According to r2SCAN, NaCu3O4 (Pm-3n) has a volume of 9.9 Å³/atom. Measurements on CsF (Fm-3m) find a shear modulus of 9.61 GPa (NaCl structure, polycrystal, 298 K, Voigt-Reuss-Hill average of single-crystal constants, from single-crystal elastic constants) and a Young's modulus of 25.41 GPa (NaCl structure, polycrystal, 298 K, Voigt-Reuss-Hill average of single-crystal constants, from single-crystal elastic constants). According to r2SCAN+rVV10, B1 cesium fluoride has a shear modulus of 11 GPa and a Young's modulus of 30 GPa. According to r2SCAN+rVV10, ThCl2F2 (Immm) has a density of 5.26 g/cm³, an energy above competing phases of 11 meV/atom and a cohesive energy of 5.66 eV/atom. At the r2SCAN level, CsCu2VSe4 (Pma2) shows a formation energy of -0.84 eV/atom. According to PBE, Y4ScNi2Bi (I4/mcm) has a formation energy of -0.48 eV/atom. At the r2SCAN+U level, CuMn2F6 (C2) shows a calculated least direct gap of 0.87 eV. At the r2SCAN level, NiCu6Sn2 (P3m1) shows a formation energy of 0.03 eV/atom. According to r2SCAN+U, K2CuMnF6 (Cmmm) has a formation energy of -2.71 eV/atom. At the r2SCAN+rVV10 level, rock-salt yttrium antimonide shows a lowest plasma frequency of any direction of 2.24 eV, a highest plasma frequency of any direction of 2.24 eV, a root-mean-square Fermi velocity of 7.21 10⁵ m/s, a resistivity times mean free path of 71.7 10⁻¹⁶ Ω m², a resistivity times mean free path, along the best axis of 71.7 10⁻¹⁶ Ω m² and a resistivity times mean free path, along the worst axis of 71.7 10⁻¹⁶ Ω m². Experimentally, LaRh0.5Mn0.5O3 (perovskite, partially B-site disordered, Pnma) has a saturation moment per atom of 0.34 μB (film, 10 K, SQUID magnetometry). According to r2SCAN+U, La2MnRhO6 (P21/c) has a net magnetic moment of 0.00 μB/atom. At the PBE level, sodium orthostannate (P-1) shows a density of 3.24 g/cm³, an energy above competing phases of 44 meV/atom and a cohesive energy of 3.72 eV/atom. At the r2SCAN level, KTlCuFeS3 (P2/c) shows a density of 3.93 g/cm³, an energy above competing phases of 112 meV/atom and a cohesive energy of 3.55 eV/atom. According to the RPA on the volume (on PBEsol's orbitals), Mg2HgF6 (P-31m) has a volume by the RPA of 12.66 Å³ per atom. At the r2SCAN+U level, NiMnF6 (Fm-3m) shows a formation energy of -2.43 eV/atom. According to PBE, CaOs2B2 (Fddd) (no spin) has a density of 9.86 g/cm³, a cohesive energy of 6.47 eV/atom and a states at Fermi level of 0.61 per eV per atom. At the r2SCAN level, La2Zr3SnSi3 (P2_1) shows a formation energy of -0.83 eV/atom. At the r2SCAN+rVV10 level, Rb2MnF5 (P4/mmm) shows a shear modulus of 15 GPa and a Young's modulus of 37 GPa. At the PBE0 level, lithium carbonate (P6_3/mcm) shows a net magnetic moment of 0.00 μB/atom. At the PBE level, Sc5B4N3 (P-3m1) shows a net magnetic moment of 0.00 μB/atom. According to PBE, BaNbO2N (Pmc2_1) has a formation energy of -2.27 eV/atom. According to PBE, Sc2CrIr5B2 (P4/mbm) has a volume of 13.6 Å³/atom. According to r2SCAN, sodium lutetium sulfide (P-3m1) has a bulk modulus of 51 GPa. In experiments on CaFe2O4 (Pnma), the density is 4.68 g/cm³. At the r2SCAN+U level, CaFe2O4 (C2221) shows a density of 3.38 g/cm³ and an energy above competing phases of 103 meV/atom. According to PBE, TiNbBe2 (Fm-3m) has a volume of 13.0 Å³/atom. At the r2SCAN level, Fe8Pt (R-3) shows a volume of 12.2 Å³/atom. At the r2SCAN+rVV10 level, ordered MnI1.5Br0.5 (P3m1) shows a formation energy of -0.90 eV/atom. At the PBE level, SrCa4As2Te (I4/mcm) shows a net magnetic moment of 0.00 μB/atom. According to r2SCAN, LiNpF6 (Fm-3m) (remark: the magnetic order is undecided) has a largest atomic moment of 1.77 μB, a magnetisation of 0.17 T and a lead of parallel spins over the best other order of 0.0 meV per magnetic atom. According to r2SCAN+rVV10, CsRbPaF7 (Cmme) has a density of 4.57 g/cm³, an energy above competing phases of 67 meV/atom and a cohesive energy of 5.21 eV/atom. According to r2SCAN, AgCuF3 (P-1) has a calculated least direct gap of 1.41 eV. According to r2SCAN, CaCoRu2Si2 (Cmmm) has a formation energy of -0.48 eV/atom. At the r2SCAN+rVV10 level, lithium trisulfide (Cmcm) shows a volume of 21.0 Å³/atom.